We ran DFT (PBEsol) on Al2CS (R3m) and found that its unit-cell edge length a is 3.438 angstrom and its length of lattice vector c is 18.05 angstrom.

When S substituting for C in ordered W0.5Mo0.5C (P-3m1) (substituted fraction x = 1/18) is calculated with DFT (LDA), the unit-cell edge length a is 2.897 angstrom, the length of lattice vector c is 5.726 angstrom, the doped-site bond distance d_avg, averaged over the 6 nearest neighbours is 2.311 angstrom and the per-atom volume change ΔV/V_0 is 1.863 %.

We ran DFT (PBE) on Sr2H3I (P-3m1) and found that its unit-cell edge length a is 4.249 angstrom and its length of lattice vector c is 7.717 angstrom. Experimentally, Sr2H3I (P-3m1) has a = 4.26, c = 7.749 Å.

We ran DFT (PBE) on Ba2HfZrO6 (P4/mmm) and found that its unit-cell edge length a is 4.216 angstrom and its length of lattice vector c is 8.434 angstrom.